Calculated properties

formula, space group, system, method, remark, result, observed
otavite (cadmium(II) carbonate), "R-3c, No. 167", -, RPBE, -, orientation-averaged shear modulus G 28.0 GPa; E_iso 74.7 GPa; isotropic Poisson's ratio 0.336; elastic stiffness constant C11 139 GPa; elastic stiffness constant C12 70.6 GPa; elastic stiffness constant C13 52.3 GPa, -
orthorhombic EuCdGeSe₄, "Ama2, No. 40", -, PBE0, -, spin moment at the Eu site 6.94 μ_B, -
rutile TiO2, P42/mnm, -, hybrid DFT (HSE06), -, bulk modulus 241 GPa, "bulk modulus 222 GPa (rutile, K' fixed at 4, high-pressure X-ray diffraction)"
tetragonal YAu₂, "I4/mmm, No. 139", -, "r²SCAN+rVV10, corrected for spin-orbit coupling", -, ΔHf -0.91 eV/atom, formation enthalpy -253.8 kJ/mol (high-temperature direct synthesis calorimetry)
A15 Cr₃Ir, -, -, r²SCAN+D3, -, unit-cell edge length a 4.688 Å, a = 4.668 Å (diffraction)
KPb2Cl5, P21/c, -, SCAN, it relaxed far from the starting structure, elastic stiffness constant C33 46.6 GPa; elastic stiffness constant C44 13.6 GPa; elastic stiffness constant C66 14.1 GPa, -
SnP2S6, R3, -, DFT (r2SCAN), -, ΔHf -0.36 eV/atom, -
tongbaite (trichromium dicarbide), -, -, vdW-DF3-opt2, -, ΔHf -0.19 eV/atom, "formation enthalpy -87.8 kJ/mol (orthorhombic, 298 K)"
monoclinic K₃Ta₂AsS₁₁, "Cc, No. 9", at the r2SCAN geometry, mTASK, -, calculated minimum direct energy gap 2.86 eV, "optical gap 2.21 eV (powder, electronic absorption spectroscopy)"
wurtzite cuprous hydride, -, -, revPBE+D3, -, unit-cell edge length a 2.777 Å; unit-cell edge length c 4.455 Å, "a = 2.89, c = 4.61 Å (wurtzite, X-ray and neutron diffraction)"
monoclinic diphosphorus pentaselenide (P₂Se₅), "P2₁/c, No. 14", -, vdW-DF3-opt2, -, calculated minimum direct energy gap 0.88 eV, -
xenotime thulium(III) phosphate, -, -, r²SCANh, without LO-TO splitting, highest phonon wavenumber at q = 0 (without LO–TO splitting) 1087 cm-1, "highest zone-centre phonon 1065 cm⁻¹ (single crystal, 295 K, polarised Raman scattering)"
wurtz-stannite AgCd₂GaS₄, -, -, hybrid DFT (HSE06), -, ΔHf -0.71 eV/atom, -
α-BaZn₂As₂, -, -, AM05, -, mean atomic volume 22.6 Å³ per atom, volume 23.19 Å³/atom (diffraction)
cubic GaNb₄S₈, "F-43m, No. 216", -, optB88-vdW, -, unit-cell edge length a 10.052 Å, a = 10.02 Å (X-ray diffraction)
rock-salt RbF, Fm-3m, -, hybrid DFT (HSE06), -, calculated Eg 7.52 eV, band gap 10.3 eV
trigonal EuCd₂P₂, "P-3m1, No. 164", -, BLYP, -, ΔHf -0.63 eV/atom, -
cubic CeIn₃, "Pm-3m, No. 221", -, PBE+D3, in its own antiferromagnetic order, magnetic moment 0.00 μB/atom, -
monoclinic CsBa₂SnS₄Cl, "P2₁/c, No. 14", -, "r²SCAN, corrected for spin-orbit coupling", -, calculated Eg 3.12 eV, "CsBa2SnS4Cl (α, monoclinic): band gap 2.6 eV"
rutile nickelous fluoride, -, -, r²SCAN-L, -, ΔHf -2.04 eV/atom, "formation enthalpy -657 kJ/mol (tetragonal, 298 K)"
cubic antimony sesquioxide (Sb₂O₃), "Fd-3m, No. 227", -, BLYP, -, unit-cell edge length a 12.200 Å, a = 11.1 Å (diffraction)
Ca₃Al₂Si₃O₁₂ garnet, -, -, B3LYP, -, mean atomic volume 10.6 Å³ per atom, "volume 9.80 Å³/atom (293 K, diffraction)"
orthorhombic disodium ditungstate (Na₂W₂O₇), "Cmce, No. 64", -, HSE06+D3, D3 may have made this false, calculated Eg 5.56 eV, -
inverse spinel magnesium ferrite, "Imma, No. 74", -, DFT (r2SCAN), the highest polar mode's, TO phonon frequency at Γ 669 cm-1, -
rhombohedral rubidium chlorate (RbClO₃), "R3m, No. 160", -, hybrid DFT (HSE06), -, unit-cell edge length a 6.033 Å; unit-cell edge length c 9.057 Å, "a = 6.09, c = 8.13 Å (G0_7 type)"
wurtzite CdSe, P63mc, -, BLYP, the highest polar mode's, TO phonon frequency at Γ 145 cm-1, "zone-centre TO phonon 171 cm⁻¹ (wurtzite, A1, Raman spectroscopy)"
orthorhombic disilver tungstate (Ag₂WO₄), "Pnn2, No. 34", -, DFT (r2SCAN), without LO-TO splitting, highest phonon wavenumber at q = 0 (without LO–TO splitting) 890 cm-1, "Ag2WO4 (Fd-3m): highest zone-centre phonon 912 cm⁻¹ (powder, micro-Raman)"
hexagonal beryllium aluminium silicate (Be₃Al₂Si₆O₁₈), "P6/mcc, No. 192", -, r²SCAN+D4, -, ΔHf -3.11 eV/atom, "formation enthalpy -9007 kJ/mol (beryl, 298 K)"
Er2CdS4, Fd-3m, on the r2SCAN structure, G₀W₀@r²SCAN, 4f levels left out, calculated Eg 2.71 eV, "optical gap 1.8 eV (spinel, approximate, optical absorption)"
β-lithium metagallate, -, -, DFT (r2SCAN), "of the electrons alone, at long wavelengths", birefringence Δn 0.0314, -
orthorhombic caesium triborate (CsB₃O₅), "P2₁2₁2₁, No. 19", -, revPBE+D3, -, ΔHf -2.35 eV/atom, -
orthorhombic strontium tetraborate (SrB₄O₇), "Pmn2₁, No. 31", -, BLYP, -, mean atomic volume 8.8 Å³ per atom, volume 8.42 Å³/atom (diffraction)